HfTiIr6 in Fm-3m was studied in r2SCAN, where its V/N equals 14.8 Å³ per atom.
Within r2SCAN, WTiC2 in R-3m is found to have a V/N of 10.2 Å³ per atom.
Pt5Ba in P6/mmm was studied in r2SCAN, where its V/N equals 19.4 Å³ per atom.
Within r2SCAN, AlCo2La in Pmma is found to have a V/N of 18.6 Å³ per atom.
Zn7Mg16Sr6 in Fm-3m was studied in r2SCAN, where its V/N equals 24.5 Å³ per atom.
NaFeAs2O7 in P21/c was studied in r²SCAN+U, where its V/N equals 12.9 Å³ per atom.
Within r2SCAN, MnNiAl2 in P-3m1 is found to have a V/N of 13.7 Å³ per atom.
Within vdW-DF3-opt2, 2H-tungsten disulfide is found to have a V/N of 17.9 Å³ per atom. Experiment gives it a volume of 17.68 Å³/atom (diffraction).